Calculated properties

Formula  Symmetry  Case  Theory  Remark  Highest zone-center phonon [cm⁻¹]  lab value
CaGa₂  P6₃/mmc  under biaxial strain of +2% in the (0001) plane  DFT-r2SCAN  without LO-TO splitting  237  -
InGaAs₂  P3m1  -  DFT-PBEsol  without LO-TO splitting  245  -
rock-salt InAs  -  under biaxial strain of +1.6% in the (111) plane  DFT-PBEsol  without LO-TO splitting  118  unstrained InAs (F-43m): highest zone-centre phonon 215 cm⁻¹ (polycrystal, far-infrared reflectivity)
KLaNb2O6  P4/mmm  -  SevenNet-l3i5 (machine-learned potential)  without LO-TO splitting  629  -
MgTiAgTl  F4̄3m  -  DFT-PBEsol  without LO-TO splitting  252  -
L12 LuAl₃  -  under biaxial strain of +1% in the (001) plane  DFT-PBE  without LO-TO splitting  270  -
HfZrSSe₃  P3m1  +1.5% biaxial strain in (0001), no Poisson relaxation  PBE+D3(BJ)  without LO-TO splitting  303  -
chalcopyrite ZnGeAs₂  -  under uniaxial strain of +1.5% in the [001] direction  DFT-PBE  without LO-TO splitting  254  unstrained ZnGeAs2 (I-42d): highest zone-centre phonon 276 cm⁻¹ (room-temperature micro-Raman)
Ru₂Co₂NiSi₁₀  Cm  -  MACE-MPA-0 (machine-learned potential)  without LO-TO splitting  427  -
VTiC₂  P6̄m2  -  PET-OMat-S (machine-learned potential)  without LO-TO splitting  677  -
WTe₂  -  two-dimensional (2D) nanosheet  CHGNet 0.3.0 (machine-learned potential)  without LO-TO splitting  184  -
SnGeO₄  Cmmm  P = 7.5 GPa  SevenNet-l3i5 (machine-learned potential)  without LO-TO splitting  795  -